CrI3 (C2/m): theory against experiment

### Band gap
| source | value | notes |
|---|---|---|
| HSE06 | 1.74 eV | calculated |
| r2SCAN+U+rVV10 | 1.07 eV | calculated |
| r2SCAN+rVV10 | 1.22 eV | calculated |
| expt. | 1.14 eV | optical gap, single crystal, 300 K, transmittance and reflectance |